DFT results

r2SCAN+rVV10 gives BaMg4Hg5 (space group P4/mmm) a volume of 22.6 Å3/atom.
HSE06 with spin-orbit coupling where it matters, averaged at 300 K predicts that ZnBaRaN2 (space group P4/mmm, #123) (carriers: both) has a ⟨m_h*⟩ (HSE06) of 0.77 m_0.
DFT-r2SCAN predicts that WO3 (space group R3c, #161) has a density of 7.14 g/cm3, an E_hull (compound itself excluded from the hull) of 10 meV/atom and a cohesive energy E_c of 6.41 eV per atom. Experiment gives WO3 (P21/c) a density of 7.27 g/cm³ and a cohesive energy of 2439.8 kJ/mol (standard enthalpy of atomisation at 298 K).
r2SCAN+rVV10 predicts that CuNaS (space group Cmcm, #63) has a density of 3.47 g/cm3, an E_hull (compound itself excluded from the hull) of 76 meV/atom and a cohesive energy E_c of 3.51 eV per atom.
DFT-r2SCAN predicts that Ga2Ru2YB (space group P4/mmm, #123) has a volume of 15.6 Å3/atom.
DFT-r2SCAN predicts that Rh2BaGeAs (space group I4mm, #107) has a volume of 21.6 Å3/atom.
DFT-r2SCAN gives Sn2SrN2 (space group R3m, #160) a volume of 19.8 Å3/atom.
r2SCAN, for the best-conducting or the mean polarisation predicts that SrMg2Cd (space group Cmcm) has a lowest plasmon energy (best-conducting or mean polarization) of 8.89 eV.
r2SCAN+D4 predicts that (POBr3)(Br2)3 (space group P63) has a heat of formation of -0.36 eV per atom.
r2SCAN+rVV10, from the optical spectrum predicts that ScCl2 (space group P-3m1) has a free-carrier plasma energy of 3.60 eV.
G0W0 with spin-orbit coupling gives SnIn2MgP4 (space group Pmn21, #31) a calculated VBM–CBM gap of 1.98 eV.
DFT-r2SCAN gives TlAu3Rb2 (space group Pmma, #51) a volume of 29.7 Å3/atom. Experimentally, it has a volume of 28.76 Å³/atom (293 K, diffraction).